{"formula": "beta-cristobalite SiO2", "sg": "I-42d", "experimental value": "SiO2 (amorphous): band gap = 8.9 eV (approximate)", "xc": "HSE06@PBE", "calculated widest gap near the Fermi level [eV]": 7.727, "calculated gap between filled and empty levels [eV]": 7.727}
{"formula": "LaI", "sg": "P63/mmc", "case": "(11-20) surface, 4.0 Å film", "xc": "DFT (PBE)", "remark": "doubtful: the cell's symmetry or starting geometry may have kept it from a lower structure", "work function [eV]": 3.0}
{"formula": "Janus SnSSe", "sg": "P3m1", "case": "two-dimensional crystal, 1 layer", "xc": "PBEsol+D3", "remark": "doubtful", "ionization potential [eV]": 6.3}
{"formula": "ZrTe5", "sg": "Cmcm", "xc": "r2SCAN meta-GGA", "remark": "doubtful: it includes the strain energy of another functional's geometry", "formation energy [eV/atom]": -0.6}
{"formula": "TiPt3SSe7", "sg": "Pm", "case": "neutral Se vacancy (site 6 of 7), 24-atom cell", "xc": "PBE+D3(BJ)", "mean outward shift of the defect site's first shell of neighbours [Å]": 0.006, "largest shift of a host atom [Å]": 0.078}
{"formula": "NbWAl₁₀", "sg": "P312", "xc": "r2SCAN meta-GGA", "lattice constant a [Å]": 4.907, "lattice constant c [Å]": 8.919}
{"formula": "Sb₂SeS₂", "sg": "Pnma", "xc": "r2SCAN+D3(BJ)", "remark": "doubtful: it includes the strain energy of another functional's geometry", "formation energy [eV/atom]": -0.3}
{"formula": "L12 TaCo₃(111) slab", "case": "8.3 Å film", "xc": "LDA (VWN)", "remark": "doubtful: it includes the strain energy of another functional's geometry", "surface energy [J/m2]": 3.3}
{"formula": "paraelectric CsH₂PO₄", "experimental value": "volume = 14.67 Å³/atom (diffraction)", "xc": "MACE-MPA-0 (machine-learned potential)", "volume [Å³/atom]": 15}
{"formula": "ZrAlB₄", "sg": "Pmmm", "case": "carbon dopant on a boron site (CB) (site 1 of 2), 1 in 16", "xc": "DFT (PBE)", "density of states within about 0.4 eV of the Fermi level [states/eV per atom]": 0.193}
{"formula": "Ti₅Te₂Se₂", "sg": "C2/m", "xc": "DFT (PBEsol)", "density of states within about 0.2 eV of the Fermi level [states/eV per atom]": 0.710}
{"formula": "AlAs", "case": "neutral vacancy on the arsenic sublattice (VAs), 54-atom cell", "experimental value": "undoped AlAs (F-43m): band gap = 2.16 eV (298 K)", "xc": "HSE06 hybrid DFT", "calculated widest gap near the Fermi level [eV]": 0.983, "calculated gap between filled and empty levels [eV]": 0.000, "net spin moment of the cell [μB]": 1, "largest spin moment on one atom [μB]": 0.050}
{"formula": "TiMo6", "sg": "P-1", "case": "neutral Mo vacancy (next to 8 Mo), 28-atom cell, Ti-rich", "xc": "DFT (PBEsol)", "formation energy [eV]": 3.4}
{"formula": "delafossite CuRhO2", "sg": "R-3m", "xc": "DFT (PBEsol)", "remark": "doubtful: it includes the strain energy of another functional's geometry", "formation energy [eV/atom]": -0.6}
{"formula": "NaCl(110) slab", "case": "6.0 Å film", "experimental value": "NaCl (Fm-3m): surface energy = 0.3 J/m² (in air, splitting)", "xc": "DFT (PBE)", "surface energy [J/m2]": 0.3}
{"formula": "Cs₂CdPbBr₆", "sg": "P4/mmm", "xc": "HSE06@PBE", "calculated band gap [eV]": 2.0}